First-principles data

Ba3Y4O9 (space group R3), Au substituting for Y (site 2 of 4), 1 in 8 by vdW-DF-C09 (remark: doubtful: the cell's symmetry or starting geometry may have kept it from a lower structure) → calculated widest gap near the Fermi level 2.035 eV, calculated gap between filled and empty levels 0.345 eV; vs measured: undoped Ba3Y4O9 (R3): band gap 5.59 eV (powder, diffuse reflectance)
Ca2I6Mn, copper atom occupying a manganese lattice site (Cu_Mn) in a sheet, 1 out of 4 by DFT-LDA → calculated widest gap near the Fermi level 2.012 eV, calculated gap between filled and empty levels 0.000 eV
CdCu2Se3SiTe (space group Cm) by rev-vdW-DF2 (remark: doubtful: the gap is so narrow that the bands may be inverted) → electron effective mass 0.06 electron masses
GeRu2Si (space group Fm-3m), (110) facet, 8.4-Å-thick slab by HSE06 hybrid DFT (remark: doubtful) → density of states within about 0.2 eV of the Fermi level 0.282 states/eV per atom
CaCuLaNi (space group Amm2), (110) facet, 5.7-Å-thick slab by PET-OMat-S (machine-learned potential) → surface energy 0.5 J/m²
ScPtAl (space group Pnma), neutral Al interstitial, 24-atom cell, from the pure elements by HSE06 hybrid DFT (remark: doubtful: it includes the strain energy of another functional's geometry) → formation energy 2.0 eV
CoGeMo, (001) film, approximately 14 Å thick, indexed in the ordered unit cell, with Zr on the outermost Mo sites by DFT (PBEsol) → density of states within about 0.2 eV of the Fermi level 1.042 states/eV per atom, spin polarisation near the Fermi level 2.84 %, largest spin moment on one atom 0.248 μB
HfSSe (space group C2/c) by rev-vdW-DF2 → hole mass (harmonic mean over directions) 0.395 m_e
Br12Ca2HfTh (space group Pmm2) by DFT-LDA (remark: doubtful: it includes the strain energy of another functional's geometry) → formation energy -2.0 eV per atom
PPt3Y (space group Pm) by r2SCAN+SOC → density of states within about 0.4 eV of the Fermi level 0.454 states/eV per atom
Ru4Al3B2 (space group P4/mmm), neutral Al vacancy (next to 8 Ru), 36-atom cell, from the pure elements by PET-OMAD-S (machine-learned potential) → formation energy 3.4 eV
Al4Pt4Sr3 (space group I-42m), zinc atom occupying an aluminum lattice site (Zn_Al), 1 out of 12 by AM05 (remark: doubtful: it includes the strain energy of another functional's geometry) → substitution energy 0.7 eV
SrAu3 (space group R-3m) by DFT-LDA → density of states within about 0.2 eV of the Fermi level 0.326 states/eV per atom, mean Fermi velocity 8.026 10⁵ m/s
LiNbO3-type zinc metatitanate (space group R3c), manganese atom occupying a zinc lattice site (Mn_Zn), x_Mn = 12.5% by r2SCAN meta-GGA → net spin moment of the cell 5 μB, largest spin moment on one atom 4.423 μB
Al6CoNi2Ru3 (space group Amm2), gold atom occupying a ruthenium lattice site (Au_Ru) (next to 8 Al, 2 Co, 1 Ni and 3 Ru), 1 out of 6 by r2SCAN meta-GGA → density of states within about 0.4 eV of the Fermi level 0.344 states/eV per atom
SrPtO3 (space group Cmcm), (110) surface, 9.2 Å film by HSE06 hybrid DFT → electron affinity 3.9 eV
MoO12Y6 (space group R-3), lanthanum atom occupying an yttrium lattice site (La_Y), 1 out of 12 by HSE06 hybrid DFT → substitution energy 0.7 eV
B2GeV5 (space group Fmmm), gallium atom occupying a germanium lattice site (Ga_Ge), 1 out of 4 by GAM → substitution energy 1.0 eV
Al5PRu6 (space group Immm), neutral ruthenium vacancy (V_Ru) (next to 7 Al, 1 P and 6 Ru), 24-atom simulation cell by optPBE-vdW → density of states within about 0.4 eV of the Fermi level 0.523 states/eV per atom
Bi2InY (space group P4/mmm) by HSE06 hybrid DFT → calculated band gap 0.0 eV
Ca2CuNiSi4 (space group Imm2) by PET-OMat-S (machine-learned potential) → transverse speed of sound in a polycrystal 3.214 km/s, elastic Debye temperature 407.0 K
AgP3O8 (space group C2/m), (110) surface, 4.1 Å film by mBEEF (remark: doubtful: it includes the strain energy of another functional's geometry) → surface energy 0.3 J/m²
Ge2SeTe (space group P4/mmm) by HSE06 hybrid DFT (remark: doubtful: it includes the strain energy of another functional's geometry) → energy of mixing from GeTe and GeSe in the Fm-3m structure 21.04 meV/atom
Ga12TiY3 (space group P4/mmm), neutral interstitial nitrogen (N_i), 32-atom supercell, referenced to the pure elements by MS0 (remark: doubtful: it includes the strain energy of another functional's geometry) → formation energy 0.7 eV